crystal	space group	theory	result	experiment
tetragonal CsAlI4	I41/amd	r2SCAN+rVV10	volume per atom 52.4 Å³ per atom	-
hexagonal U2Co3Si	P63/mmc	r2SCAN meta-GGA	D_calc 13.39 g/cc; decomposition energy (negative if stable) -60 meV atom⁻¹; atomisation energy per atom 5.35 eV atom⁻¹; DOS at the Fermi level 0.83 per eV per atom	-
tetragonal LiMgGa2	I4/mmm	r2SCAN meta-GGA	ΔEf -0.23 eV atom⁻¹	-
monoclinic Bi2O2(SeO3)	Cm	r2SCAN+rVV10	volume per atom 14.7 Å³ per atom	Bi2O2(SeO3) (Aem2): volume 15.91 Å³/atom (293 K, diffraction)
amakinite (Fe(OH)2)	-	r2SCAN meta-GGA	maximum on-site magnetic moment 3.49 μB; μ0M 0.00 T; energy of the lowest non-ferromagnetic order relative to the ferromagnetic state -1 meV per magnetic atom	ordered moment 3.5 μB (for Fe, 10 K, neutron powder diffraction)
rhombohedral RbCuF6	R-3m	r2SCAN meta-GGA	net spin moment 0.00 μ_B/atom	-
rhombohedral CdVF6	R-3	r2SCAN meta-GGA	maximum on-site magnetic moment 0.78 μB; μ0M 0.11 T; energy of the lowest non-ferromagnetic order relative to the ferromagnetic state 1 meV per magnetic atom	-
U2Rh3Si5	Ibam	r2SCAN meta-GGA	D_calc 9.27 g/cc; decomposition energy (negative if stable) -19 meV atom⁻¹; atomisation energy per atom 5.90 eV atom⁻¹; DOS at the Fermi level 0.62 per eV per atom	-
tetragonal Ti2Rh4AlGe	P4/nmm	r2SCAN meta-GGA	volume per atom 14.1 Å³ per atom	-
Pd2B	I41/amd	r2SCAN meta-GGA	volume per atom 13.2 Å³ per atom	Pd2B (Pnnm): volume 12.47 Å³/atom (diffraction)
CsFe2Sb2	Cmcm	r2SCAN meta-GGA	maximum on-site magnetic moment 3.08 μB; μ0M 0.00 T; magnitude of the spin polarization at the Fermi level 0.0 %; energy of the lowest non-ferromagnetic order relative to the ferromagnetic state -195 meV per magnetic atom	-
tetragonal KNbN2	I-42d	DFT (PBE)	ΔEf -0.81 eV atom⁻¹	-